Within hybrid DFT (HSE06), the MgCdHg2Te4 (11-20) surface (space group R3m, rhombohedral) (thickness t = 4.6 Å) is found to have a mean nearest-neighbour distance of 2.744 Å, a slab thickness between the outermost nuclei of 2.829 Å and a shortest interatomic distance of 2.717 Å.

VTiSi4 (space group F222, orthorhombic) was studied in rMS-RPBEl, where its calculated bandgap energy equals 0.00 eV.

PdNi3In6 (space group P3m1) was studied in DFT (r2SCAN), where its atomic volume equals 18.2 Å³ per atom.

A (110)-oriented surface of aluminium arsenide (AlAs) (thickness t = 12.1 Å) was studied in DFT (r2SCAN), where its calculated bandgap energy equals 1.38 eV. In experiments on bulk AlAs (zinc blende, F-43m), the band gap is 2.15 eV (300 K, indirect).

Ga4PAs3 (space group P-4m2, tetragonal) was studied in hybrid DFT (HSE06), where its calculated largest gap near E_F equals 1.683 eV and its calculated energy gap between occupied and unoccupied states equals 1.683 eV. Experiment gives Ga4PAs3 (alloy, F-43m) a band gap of 1.72 eV (film, photoluminescence).

Within DFT (LDA), In4SeS7 (space group Cm, monoclinic) (remark: doubtful: it includes the strain energy of another functional's geometry) is found to have a ΔH_mix relative to InSe2 (C2/m) and InS2 (C2/m) of 7.142 meV per atom.

A (110)-oriented surface of dialuminum triselenide (Al2Se3) (space group Imm2, orthorhombic) (thickness t = 14.5 Å) was studied in BLYP (remark: doubtful: it includes the strain energy of another functional's geometry), where its surface energy equals 0.25 J/m².

the Y2IrNi (100) surface (space group P2_1/m, monoclinic) (thickness t = 15.6 Å) was studied in optPBE-vdW (remark: doubtful: it includes the strain energy of another functional's geometry), where its surface energy equals 1.07 J/m².

A neutral cesium self-interstitial (Cs_i) in CsMg4SbBi2 (space group P4/mmm, tetragonal) (32 atoms/cell) was studied in DFT (PBEsol), where its calculated energy gap between occupied and unoccupied states equals 0.000 eV.

the RhPd2In6 (11-20) surface (space group P-3m1, trigonal) (thickness t = 6.7 Å) was studied in MGGAC, where its E_vac − E_F equals 4.41 eV.

The (001) surface of Ni4Al (space group Imma) (17.8 Å film) was studied in DFT (r2SCAN), where its calculated bandgap energy equals 0.00 eV.

A neutral magnesium monovacancy (V_Mg) (next to 1 S and 3 Te) in MgZn3S2Te2 (space group P3m1, trigonal) (48 atoms/cell) was studied in DFT (r2SCAN) (remark: doubtful), where its total magnetization of the cell equals 0.221 μB and its largest local spin magnetic moment μ_spin equals 0.043 μB.

Within DFT (LDA), La5Sn3Cl (space group P63/mcm) is found to have an electronic density of states near the Fermi level (within about 0.4 eV) of 0.786 states/eV per atom.

Mg2Zr2Zn (space group I4/mmm, tetragonal) was studied in TPSS, where its electronic density of states near the Fermi level (within about 0.4 eV) equals 0.752 states/eV per atom.

Within DFT (PBEsol), the (110) surface of La8AgCu2 (space group C2/m) (14.9 Å film) is found to have an electronic density of states near the Fermi level (within about 0.2 eV) of 1.198 states/eV per atom.

Within PBEsol+DMFT, the (101) surface of CaCoSb2 (space group P4/nmm) (7.8 Å film) is found to have a maximum long-time d-shell magnetic moment in the paramagnetic phase of 0.824 μB, a largest instantaneous d-shell magnetic moment of 1.592 μB and an effective mass enhancement of 2.006.

Within r2SCAN+D3(BJ), TaS2H (space group R3m, rhombohedral) is found to have an atomic volume of 15.0 Å³ per atom.

Within DFT (r2SCAN), NaBi2NbO6 (space group P2_1/c, monoclinic) is found to have an enthalpy of formation of -1.98 eV/atom.

Within GAM, a neutral selenium monovacancy (V_Se) (site 4 of 4) in NbWMo2Se8 (space group Imm2, orthorhombic) (24-atom cell, chemical potentials of the pure elements) (remark: doubtful: it includes the strain energy of another functional's geometry) is found to have an energy of formation of 2.03 eV.

A neutral Al vacancy in YSc2AlN4 (space group R-3m) (32-atom cell, from the pure elements) was studied in DFT (LDA) (remark: doubtful: it includes the strain energy of another functional's geometry), where its energy of formation equals 8.14 eV.

Within DFT (r2SCAN), Ba2Pd6GaAs (space group R-3m, rhombohedral) is found to have an enthalpy of formation of -0.72 eV/atom.

Within PBEsol+DMFT, palladium on the aluminum site (Pd_Al) in B2 IrAl (1-in-16 replacement) is found to have a maximum long-time d-shell magnetic moment in the paramagnetic phase of 0.021 μB and a largest instantaneous d-shell magnetic moment of 0.704 μB.

Within DFT (LDA), Cu substituting for Pd (next to 2 Au and 10 Pd) in Pd7Au (space group Fm-3m) (1 in 28) is found to have an electronic density of states near the Fermi level (within about 0.4 eV) of 1.493 states/eV per atom.

Within mBEEF, the Rb2AgPS4 (100) surface (space group P-1, triclinic) (thickness t = 11.5 Å) (remark: doubtful: it includes the strain energy of another functional's geometry) is found to have a surface energy of 0.24 J/m².

Within DFT (r2SCAN), the (311) surface of Te (space group Pm-3m) (9.5 Å film) is found to have an E_vac − E_F of 4.99 eV. In the lab, Te (phase not stated) shows a work function of 4.95 eV (listed as electronic, not thermal, work function).

InGa5P6 (space group Pmm2, orthorhombic) was studied in WC, where its calculated largest gap near E_F equals 1.375 eV and its calculated energy gap between occupied and unoccupied states equals 1.375 eV.

Manganese on the rhodium site (Mn_Rh) in CrRh2Se4 (space group P-1, triclinic) (1-in-8 replacement) was studied in hybrid DFT (HSE06), where its electronic density of states near the Fermi level (within about 0.4 eV) equals 0.137 states/eV per atom, its spin polarization near E_F equals 0.86 %, its total magnetization of the cell equals 5.041 μB and its largest local spin magnetic moment μ_spin equals 4.405 μB.

the RhAsP (001) surface (space group P2_1/c, monoclinic) (thickness t = 8.2 Å) was studied in r2SCAN+rVV10 (remark: doubtful: it includes the strain energy of another functional's geometry), where its surface energy equals 1.49 J/m².

Selenium on the oxygen site (Se_O) (site 2 of 4) in mullite-type Bi2Al4O9 (1-in-18 replacement) was studied in hybrid DFT (HSE06) (remark: doubtful: this method may have relaxed the cell to another structure than the given one), where its calculated largest gap near E_F equals 3.502 eV and its calculated energy gap between occupied and unoccupied states equals 3.502 eV.

Within DFT (PBEsol), lutetium on the gold site (Lu_Au) in L10 AuCu (space group P4/mmm, tetragonal) (1-in-16 replacement) is found to have an electronic density of states near the Fermi level (within about 0.4 eV) of 0.312 states/eV per atom.

Within DFT (LDA), the Ag2AlTe3 (010) surface (space group Cc, monoclinic) (thickness t = 6.6 Å) is found to have an E_vac − E_F of 5.64 eV.

A neutral Al-on-Sb antisite (site 5 of 6) in InGa4AlSb6 (space group Pm) (24-atom cell) was studied in hybrid DFT (HSE06), where its calculated largest gap near E_F equals 0.554 eV and its calculated energy gap between occupied and unoccupied states equals 0.000 eV.